Simulation summary

As measured, unstrained GeO2 (P42/mnm) has a static permittivity of 14.5 (single crystal, in the basal plane, infrared reflectance). r2SCAN+D3(BJ)-ATM gives cristobalite-type germanium dioxide (space group No. 92) (+2% isotropic strain within the (110) plane) an ε(0) of 5.3.
r2SCAN+D3(BJ)-ATM predicts that monoclinic SrPdO3 (space group No. 12) has an ε(0) of 15.8.
In the lab, unstrained KN3 (I4/mcm) shows a static permittivity of 6.9. PBEsol gives tetragonal potassium azide (space group No. 140) (under uniaxial strain of -3% in the [100] direction, other dimensions fixed) an ε(0) of 5.5.
r2SCAN gives monoclinic La4Se3SCl4 (space group No. 6) an ε(0) of 19.3.
PBEsol predicts that monoclinic InGa2Al2P5 (space group No. 8) has an ε(0) of 12.1.
PBEsol predicts that hexagonal ordered KSe0.5S0.5 (space group No. 186) (remark: doubtful) has an ε(0) of 7.0.
r2SCAN gives tetragonal Fr2K2OBr2 (space group No. 139) an ε(0) of 7.0.
PBEsol gives tetragonal Rb2SO2F4 (space group No. 139) an ε(0) of 6.0.
r2SCAN predicts that monoclinic Ac4N2TeSeI2 (space group No. 8) has an ε(0) of 14.3.
r2SCAN gives tetragonal KNaOsO4 (space group No. 82) an ε(0) of 4.7.
r2SCAN+D3(BJ)-ATM predicts that orthorhombic LaGaOSe2 (space group No. 57) has an ε(0) of 20.2.
LDA+U gives tetragonal ordered Mg0.5Zn0.5S (space group No. 122) an ε(0) of 7.5.
r2SCAN gives monoclinic AuAlS2 (space group No. 15) (-0.75% isotropic strain within the (001) plane) an ε(0) of 11.4.
PBEsol predicts that monoclinic Ba5SrSe2Te4 (space group No. 12) has an ε(0) of 14.6.
r2SCAN+D3(BJ) predicts that orthorhombic CaHOF (space group No. 31) has an ε(0) of 6.7.
In the lab, CaO (Fm-3m) shows a static permittivity of 12 (NaCl type). PBEsol gives rock-salt calcium oxide (space group No. 225) an ε(0) of 15.7.
PBEsol gives tetragonal Rb2CdZrO4 (space group No. 82) an ε(0) of 9.9.
PBEsol predicts that triclinic Tl2In2Br5Cl (space group No. 1) has an ε(0) of 14.8.
PBEsol predicts that tetragonal Li2LuAlO4 (space group No. 121) has an ε(0) of 11.2.
r2SCAN predicts that NaSr2InI2Br4 (space group P1) (at 0.5 GPa) has an ε(0) of 8.8.
r2SCAN gives monoclinic calcium peroxide (CaO2) (space group No. 15) an ε(0) of 9.0.
PBEsol gives triclinic MgCdZnTe3 (space group No. 1) an ε(0) of 10.2.
PBEsol gives orthorhombic TlNbO4 (space group No. 30) an ε(0) of 29.5.
PBEsol gives In2AlP2As (space group P3m1) (remark: doubtful) an ε(0) of 13.3.